First-principles data

post-perovskite MgGeO₃ [Cmcm], under biaxial strain of +1% in the (100) plane, other dimensions fixed | HSE12 | computed energy gap: 5.1 eV; vs observed: unstrained MgGeO3 (Pbca): optical gap = 5.68 eV (polycrystal, 295 K, diffuse reflectance)
KTe [Pbam] | PBEsol | bulk modulus B: 18 GPa
ScCo2Sn [Fm-3m] | r2SCAN | density of states N(E) averaged over approximately EF ± 0.2 eV: 0.439 states/eV per atom | mean Fermi speed: 4.180 10⁵ m/s | spin polarization near EF: 21.91 % | largest local magnetic moment (spin contribution): 0.891 μB; vs observed: ordered moment = 0.55 μB (for Co, magnetization at 5 K)
EuBi₂O₄I [P4/mmm] | PBEsol (remark: without LO-TO splitting) | highest phonon wavenumber at q = 0 (without LO–TO splitting): 491 cm⁻¹